First-principles data

We ran PBE+D3 on La3Ni (Pnma) and found that its lattice constant a is 7.035 Å, its lattice constant b is 10.028 Å and its lattice constant c is 6.469 Å.
We ran revPBE on HgSb4S8 (C2/c) (remark: it relaxed far from the starting structure) and found that its lattice constant a is 30.120 Å, its lattice constant b is 4.271 Å, its lattice constant c is 30.907 Å and its cell angle β is 103.46 degrees.
When 1T-HfTe2 (P-3m1) is calculated with B3LYP (remark: it relaxed far from the starting structure), the lattice constant a is 4.102 Å and the lattice constant c is 11.420 Å. As measured, it has a = 3.949, c = 6.651 Å (octahedral, metal-rich sample).
We ran vdW-DF3-opt2 on orthorhombic perovskite SrZrO3 (No. 62) and found that its lattice constant a is 5.837 Å, its lattice constant b is 8.200 Å and its lattice constant c is 5.785 Å. When it is measured, a = 4.1 Å (perovskite, on the paper's own axes).
We ran DFT (PBEsol) on C11b Hf2Cu and found that its lattice constant a is 3.138 Å and its lattice constant c is 11.011 Å. Measurements on Hf2Cu (I4/mmm) find a = 3.164, c = 11.153 Å (C11b).
We ran SCAN on orthorhombic bixbyite Mn2O3 and found that its lattice constant a is 9.399 Å, its lattice constant b is 9.425 Å and its lattice constant c is 9.340 Å. In the lab, it shows a = 9.412, b = 9.418, c = 9.423 Å (diffraction, on the paper's own axes).
When F1 O5 Pb1 Se1 V1 (No. 61) is calculated with B3LYP, the lattice constant a is 8.303 Å, the lattice constant b is 13.346 Å and the lattice constant c is 10.068 Å. When it is measured, a = 8.147, b = 13.026, c = 9.812 Å (293 K, diffraction, on the paper's own axes).
When tetragonal NdVO4 is calculated with DFT-LDA, the lattice constant a is 7.264 Å and the lattice constant c is 6.340 Å. In the lab, it shows a = 7.331, c = 6.436 Å (zircon, powder XRD Rietveld).
When Ba1 F4 Mn1 (No. 36) is calculated with HSE06+D3, the lattice constant a is 4.216 Å, the lattice constant b is 15.083 Å and the lattice constant c is 5.938 Å. As measured, it has a = 4.219, b = 15.098, c = 6.001 Å (245 K, diffraction, on the paper's own axes).
We ran r2SCAN meta-GGA on Cd2 Eu1 P2 (No. 164) and found that its lattice constant a is 4.335 Å and its lattice constant c is 7.112 Å. As measured, Cd2 Eu1 P2 (P-3m1) has a = 4.324, c = 7.179 Å (powder X-ray diffraction).
When Al2 Os1 (No. 139) is calculated with BEEF-vdW, the lattice constant a is 3.183 Å and the lattice constant c is 8.342 Å. When Al2 Os1 (I4/mmm) is measured, a = 3.162, c = 8.302 Å (MoSi2 type).
We ran rVV10 on K2CuGa3Se6 (C2/c) and found that its lattice constant a is 11.190 Å, its lattice constant b is 11.210 Å, its lattice constant c is 20.904 Å and its cell angle β is 97.74 degrees.